DFT results

r2SCAN+SOC run on Ru7Al3 (C2/m, No. 12) finished: density of states within about 0.2 eV of the Fermi level = 0.706 states/eV per atom
PBEsol run on NiAu2Sn4 (R-3m, No. 166) finished: formation energy = -0.19 eV/atom
mBEEF run on Fe5Ge (P-3m1, No. 164), +1% biaxial strain in the (11-20) plane finished: calculated band gap = 0.00 eV
PBEsol0 run on AgCuHgSnTe4 (I-4, No. 82), -1.5% uniaxial strain along [100] (remark: doubtful: the run may have ended in a false, metastable or unconverged electronic or spin state) finished: calculated smallest direct gap = 0.192 eV
LDA (VWN) run on InGa2 (I4/mmm, No. 139), +1% biaxial strain in the (001) plane finished: density of states within about 0.2 eV of the Fermi level = 0.424 states/eV per atom, mean Fermi velocity = 12.95 10⁵ m/s
HSE06 run on Cd5SeTe4 (I-4m2) finished: calculated smallest direct gap = 1.389 eV [expt.: Cd5SeTe4 (alloy, F-43m): band gap 1.43 eV (photoluminescence)]
PBEsol run on Cs2Cu2HfTe4 (C222, No. 21) finished: volume = 32.5 Å³/atom
PBEsol run on Tl2CuCl2Br2 (I4/mmm, No. 139), +2% biaxial strain in the (110) plane finished: density of states within about 0.2 eV of the Fermi level = 0.476 states/eV per atom, energy relative to the unstrained cell = 3.358 meV/atom, mean in-plane stress, positive in tension = 1.054 GPa